First-principles data

ZnBi2Te4, 2D form, biaxial in-plane strain ε = +1.2% | HSE06@PBE | calculated smallest direct gap 1.472 eV
Y2ScGaN4 (R-3m), at the lattice parameters of Y2ScInN4 | DFT (LDA) (remark: without LO-TO splitting) | highest zone-center phonon 572 cm⁻¹
NaYAsBr (R3m), at 8 GPa | DFT (LDA) | change in volume -14.91 %
AlBiFe2O6 (R3), at the lattice parameters of TiBiFe2O6 | DFT-PBEsol | largest spin moment on one atom 3.949 μB
LiNbO3 (Cc), at 12 GPa | DFT-PBEsol | volume 9.6 Å³ per atom; vs observed: LiNbO3 (R3c) at ambient pressure: volume = 10.63 Å³/atom (293 K, diffraction)
Pb2Zn2S3Se (P3m1) | DFT-PBEsol | electron effective mass 0.64 electron masses
LiAuTaCl6 (R3), at 1.5 GPa | DFT (LDA) | density of states within about 0.2 eV of the Fermi level 0.614 states/eV per atom
MoAg (R-3m) | r²SCAN+rVV10 | formation energy 0.56 eV per atom
KVSe2 (R3m) | DFT (r2SCAN) | largest spin moment on one atom 1.928 μB
CrWN2 (Pmm2), +1% [010] uniaxial strain | PW91 | calculated band gap 0.00 eV
Au2AgPd (P-6m2) | SevenNet-l3i5 (machine-learned potential) | elastic constant C44 25.66 GPa | Poisson's ratio (Hill average) 0.406 | longitudinal speed of sound in a polycrystal 3.562 km/s | transverse speed of sound in a polycrystal 1.415 km/s | elastic Debye temperature 184.1 K
Ge2SSe3 (C2), biaxially strained by +2.4% in the (001) plane | DFT (r2SCAN) | energy relative to the unstrained cell 3.613 meV/atom | mean in-plane stress, positive in tension 0.945 GPa
PbSi3C4 (P3m1) | PET-OMAD-S (machine-learned potential) | volume 12.1 Å³ per atom
hexagonal tungsten carbide, biaxially strained by +3% in the (0001) plane | DFT-PBE | strain normal to the (0001) plane -1.020 %
MgScS2I (I-4m2) | PET-MAD-S 1.6+D3(BJ) (machine-learned potential) | elastic constant C44 16.53 GPa | Poisson's ratio (Hill average) 0.353 | longitudinal speed of sound in a polycrystal 4.840 km/s | transverse speed of sound in a polycrystal 2.304 km/s | elastic Debye temperature 259.2 K
ω-hafnium | DFT-PBEsol | calculated band gap 0.00 eV; vs observed: Hf (hcp, P63/mmc): band gap = 0 eV (a metal, no gap)
LiH2N (P42/ncm) | PBE+D3(BJ) | volume 7.0 Å³ per atom; vs observed: LiH2N (I-4): volume = 8.13 Å³/atom (diffraction)
CsO3Cl (R3m), biaxially strained by -1.5% in the (11-20) plane | PET-OMat-S (machine-learned potential) | volume 21.0 Å³ per atom; vs observed: unstrained CsO3Cl (R3m): volume = 19.67 Å³/atom (298 K, diffraction)
Ti3Nb2N5 (Immm), biaxially strained by -1% in the (001) plane | DFT-PBE | density of states within about 0.2 eV of the Fermi level 0.441 states/eV per atom
CoRh3 (Cmmm), at the lattice parameters of CoCu3 | DFT-PBEsol | mean distance to the nearest neighbour 2.390 Å | mean distance from the Rh site to its 14 nearest neighbours 2.618 Å
Ga3NP2 (P3m1) | revPBE | elastic constant C44 48.25 GPa | Poisson's ratio (Hill average) 0.258 | Vickers hardness (empirical estimate) 7.436 GPa | longitudinal speed of sound in a polycrystal 5.946 km/s | transverse speed of sound in a polycrystal 3.394 km/s | elastic Debye temperature 424.9 K
In6AlSb2As5 (Cm) | PET-OMat-S (machine-learned potential) (remark: without LO-TO splitting) | highest zone-center phonon 307 cm⁻¹
B20 manganese monosilicide, biaxially strained by +1% in the (111) plane | DFT-PBE | volume 11.7 Å³ per atom; vs observed: unstrained MnSi (P213): volume = 11.82 Å³/atom (diffraction)
SnSi4 (R3m), biaxially strained by -1.2% in the (0001) plane | GFN1-xTB (tight binding) | energy relative to the unstrained cell 3.211 meV/atom | mean in-plane stress, positive in tension -1.749 GPa